CsRuAs in P4/nmm; r²SCAN; formation enthalpy -0.45 eV per atom
orthorhombic BaRhPd in Imma; r²SCAN; mean absorption cross section per unit volume of a small sphere in water at wavelengths from 700 to 1350 nm 5.9 μm² per μm³; mean absorption cross section per unit volume of a small sphere in water at wavelengths from 400 to 700 nm 15.8 μm² per μm³
YRuGa3 in Pm-3m; r²SCAN; spin polarization of the current (negative for minority spin) 0.0 %; ω_p,min over all directions 3.45 eV; ω_p (maximum over directions) 3.45 eV; resistivity–mean free path product 21.4 10⁻¹⁶ Ω m²; ρλ along the best axis 21.4 10⁻¹⁶ Ω m²; ρλ along the worst axis 21.4 10⁻¹⁶ Ω m²
SrCa7Pd2 in P4mm; r²SCAN; mean absorption cross section per unit volume of a small sphere in water at wavelengths from 700 to 1350 nm 5.0 μm² per μm³; mean absorption cross section per unit volume of a small sphere in water at wavelengths from 400 to 700 nm 68.6 μm² per μm³
tetragonal NiZn₃ in I4/mmm; r²SCAN; resistivity ρ at 300 K 8.8 μΩ cm
Li3Ga in Fm-3m; PBEsol; average volume per atom 15.6 Å³ per atom
monoclinic La₂O(IO₃)(IO₄) in Pc; r2SCAN+rVV10 (remark: without LO-TO splitting); maximum zone-center phonon frequency (no LO-TO splitting) 811 1/cm
Mg3TaON3 in Cm; HSE06; calculated energy gap 2.05 eV
rhombohedral In₃CrO₆ in R3; r2SCAN+U; maximum local magnetic moment 2.50 μB; magnetization 0.28 T; energy change from FM to the most stable non-FM ordering 7 meV per magnetic atom
MgHfRh2 in Fm-3m; r²SCAN; avg. imaginary dielectric constant from band-to-band transitions (800–2500 nm) 52.8; mean absorption cross section per unit volume of a small sphere in water at wavelengths from 700 to 1350 nm 4.4 μm² per μm³; mean absorption cross section per unit volume of a small sphere in water at wavelengths from 400 to 700 nm 21.0 μm² per μm³
RbNaTa2O6 in C2/m; r²SCAN; high-frequency dielectric constant ε_∞ (r2SCAN) 3.51
antifluorite sodium sulfide; r²SCAN; volumetric mass density 1.88 g cm⁻³; decomposition energy (negative if stable) -602 meV/atom; atomisation energy per atom 2.98 eV per atom; vs observed: density = 1.856 g/cm³ (293 K), cohesive energy = 2.94 eV per atom (heats of formation)
trigonal magnesium bismuthide; r2SCAN+rVV10; m_h* along the heaviest direction 1.05 m₀; energy separation between the highest and second-highest valence bands at the VBM k-point 0.33 eV; closest approach in energy of the next band to the lowest conduction band in the vicinity of the CBM 1.04 eV; minimum VB1–VB2 splitting over states near the VBM 0.22 eV; heavier-carrier mean m* 0.20 m₀; e–h directional contrast 7.9
orthorhombic CaCu₂SiSe₄ in I222; r²SCAN; formation enthalpy -0.78 eV per atom
monoclinic RuSbAs in P2₁/c; r²SCAN; formation enthalpy -0.35 eV per atom
monoclinic sodium scandium tetrafluoride (NaScF₄) in Cc; r²SCAN; average volume per atom 12.1 Å³ per atom; vs observed: NaScF4 (P31): volume = 12.50 Å³/atom (293 K, diffraction)
NaBa4Nb3O12 in R3m; r²SCAN; magnetization M 0.00 μB/atom
Li2CuSi in F-43m, wavelength: 532, thickness: 10; PBEsol; reflectance contrast between polarisations at 532 nm 0 points
rhombohedral Ca₆P₃N in R3; r²SCAN; volumetric mass density 2.29 g cm⁻³; atomisation energy per atom 3.94 eV per atom
monoclinic Si₂Cl₃F in Cm; r2SCAN+rVV10 with independent particles and HSE06's gap, where absorption reaches 1 per μm (remark: by direct transitions alone, 0.12 eV above the indirect gap); absorption onset (α = 1 μm⁻¹) 2.94 eV
orthorhombic copper germanium telluride (Cu₂GeTe₃) in Imm2; r2SCAN+D4; average volume per atom 26.4 Å³ per atom
orthorhombic NaPbBi in Cmmm; r2SCAN+rVV10; formation enthalpy -0.24 eV per atom
monoclinic LuY₂ScCl₆ in Cm; r2SCAN, of the electrons alone; real part of the refractive index 2.558; refractive index anisotropy (Δn) 0.788
orthorhombic strontium zirconate (SrZrO₃) in Pnma; r²SCAN; low-frequency dielectric constant 35.7; vs observed: static permittivity = 30 (perovskite, ceramic)